Calculated properties

Crystal & Symmetry & System & Theory & Remark & Result & observed \\
\hline
SnZnPAs & I2$_{1}$2$_{1}$2$_{1}$, #24 & -2% biaxial strain in the (001) plane & GGA-PBE & - & volume 24.2 Å³/atom & - \\
Pt$_{3}$Ti$_{2}$Se$_{10}$ & P$\bar{3}$m1, #164 & -1.5% biaxial strain in the (11-20) plane & PBE+D3(BJ) & doubtful & density of states within about 0.4 eV of the Fermi level 0.308 states/eV per atom & - \\
Sc3BN4 & Pm & at 3 GPa & r²SCAN & - & hole mass (harmonic mean over directions) 0.973 m_e & - \\
AuCu3-type Ga$_{3}$Sc & - & on the lattice of ScAl3 & GGA-PBE & - & density of states within about 0.2 eV of the Fermi level 0.419 states/eV per atom; mean Fermi velocity 6.957 10⁵ m/s; shear modulus (Hill average) 37.84 GPa; Young's modulus (Hill average) 97.50 GPa; elastic constant C11 131.6 GPa; elastic constant C12 49.30 GPa & - \\
KLaHf2O6 & Pmm2 & - & GGA-PBE & - & hole mass (harmonic mean over directions) 1.664 m_e & - \\
NbLaO$_{4}$ & P$\bar{4}$m2, #115 & - & GGA-PBE & - & volume 12.9 Å³/atom & NbLaO4 (C2/c): volume = 13.95 Å³/atom (diffraction) \\
WTi$_{5}$C$_{3}$ & Cm, #8 & +3.38% shear strain between [010] and [100] & GGA-PBEsol & - & mean distance to the nearest neighbour 2.070 Å; shortest distance from C to its first shell of neighbours 2.047 Å; longest distance from C to its first shell of neighbours 2.134 Å & - \\
AlRu$_{3}$W$_{3}$Si$_{2}$ & P$\bar{6}$2m, #189 & at 2 GPa & GGA-PBE & - & change in volume -0.836 % & - \\
CoAs$_{6}$Te$_{2}$ & P$\bar{6}$2m, #189 & - & LDA & without LO-TO splitting & top optical phonon 186 cm-1 & - \\
Sn$_{2}$BiKO$_{6}$ & Amm2, #38 & -2% uniaxial strain along [010] & GGA-PBE & - & mean electron mass 0.31 m_e & - \\
ZnCdSeTe & R3m, #160 & -2.4% biaxial strain in the (10-10) plane & Stillinger-Weber (force field) & without LO-TO splitting & top optical phonon 309 cm-1 & - \\
Bi$_{2}$O$_{2}$Se & I4/mmm, #139 & - & GGA-PBE & - & lattice constant a 3.927 Å; lattice constant c 12.40 Å; density 9.186 g/cm³; mean distance to the nearest neighbour 2.538 Å & a = 3.88, c = 12.16 Å (tetragonal layered) \\
CuBa$_{2}$B$_{2}$O$_{6}$ & R$\bar{3}$m, #166 & at 12 GPa & PW91 & - & net moment 0.09 μB/atom & - \\
ZrAl$_{2}$SrO$_{6}$ & R32, #155 & at 6 GPa & HSE & - & calculated smallest direct gap 5.083 eV & - \\
Sc2HgS2Te2 & R3m & - & LDA & - & energy of formation -0.96 eV/atom & - \\
LiCdPO4 & Pnma & -0.75% uniaxial strain along [100] & PET-OMAD-S (machine-learned potential) & - & energy relative to the unstrained cell 0.132 meV/atom; uniaxial stress, positive in tension -0.521 GPa & - \\
hexagonal La$_{2}$O$_{3}$ & P$\bar{3}$m1, #164 & - & RPBE & - & volume 17.1 Å³/atom & La2O3 (Ia-3): volume = 18.62 Å³/atom (diffraction) \\
Sn$_{2}$Rb$_{2}$O$_{5}$ & P4/mmm, #123 & -1.2% uniaxial strain along [100] & SevenNet-0 (machine-learned potential) & - & volume 16.9 Å³/atom & - \\
TiLa$_{2}$MgO$_{6}$ & R$\bar{3}$, #148 & - & revPBE & - & calculated smallest direct gap 3.283 eV & - \\
anatase TiO$_{2}$ & I4$_{1}$/amd, #141 & - & GGA-PBE & - & volume 11.7 Å³/atom & volume = 11.35 Å³/atom (298 K, diffraction) \\
ZnSnP2 & I-42d & on the lattice of ZnSnAs2 & GGA-PBEsol & - & calculated smallest direct gap 0.224 eV & unstrained ZnSnP2 (I-42d): band gap = 1.66 eV (298 K, direct) \\
BiSb & P2/m, #10 & +4.5% shear strain between [001] and [010] & GGA-PBEsol & - & energy relative to the unstrained cell 3.123 meV/atom; shear stress 0.660 GPa & - \\
Ni$_{3}$Sb & R$\bar{3}$m, #166 & - & PET-OMat-S (machine-learned potential) & without LO-TO splitting & top optical phonon 222 cm-1 & - \\
B2 AlNi & - & -1% uniaxial strain along [111] & PET-OMAD-S (machine-learned potential) & - & energy relative to the unstrained cell 1.051 meV/atom; uniaxial stress, positive in tension -2.895 GPa & - \\
Si$_{3}$C$_{2}$ & Cm, #8 & +1.6% uniaxial strain along [010], other dimensions held & MEAM (force field) & doubtful: it relaxed to a cell whose proportions differ from the given one's by over 8% & energy relative to the unstrained cell 5.279 meV/atom; uniaxial stress, positive in tension 8.419 GPa & - \\
Cd4NSbBr2 & I-4m2 & - & PBE+D3 & - & volume 24.3 Å³/atom & - \\
LiNbO3-type TaLiO$_{3}$ & - & +0.75% uniaxial strain along [11-20] & PET-MAD-S 1.6+D3(BJ) (machine-learned potential) & - & volume 10.4 Å³/atom & unstrained TaLiO3 (R3c): volume = 10.56 Å³/atom (diffraction) \\
rutile-type NiF$_{2}$ & - & +2% biaxial strain in the (001) plane & CHGNet 0.3.0 (machine-learned potential) & - & lowest optical phonon at the zone centre (negative if imaginary) 61.12 cm⁻¹ & - \\
C15 Laves phase Pd$_{2}$Ba & - & +2.4% biaxial strain in the (001) plane, other dimensions held & TPSS & doubtful & density of states within about 0.2 eV of the Fermi level 0.241 states/eV per atom & - \\
natisite-type TiLi$_{2}$SiO$_{5}$ & - & +1.5% biaxial strain in the (001) plane & rigid-ion Morse (force field) & doubtful: it relaxed to a cell whose proportions differ from the given one's by over 8% & energy relative to the unstrained cell 3.197 meV/atom; mean in-plane stress, positive in tension 3.491 GPa & - \\
AlYO$_{3}$ & R$\bar{3}$c, #167 & +0.5% uniaxial strain along [0001] & GGA-PBEsol & - & lattice constant a 5.252 Å; lattice constant c 12.66 Å; density 5.399 g/cm³; mean distance to the nearest neighbour 1.957 Å; shortest distance from Y to its first shell of neighbours 2.229 Å; longest distance from Y to its first shell of neighbours 2.229 Å & AlYO3 (orthorhombic, Pnma): density = 5.35 g/cm³ (single crystal, undoped) \\
NbTaLiKS$_{6}$ & R3, #146 & - & LDA & - & mean electron mass 0.48 m_e & - \\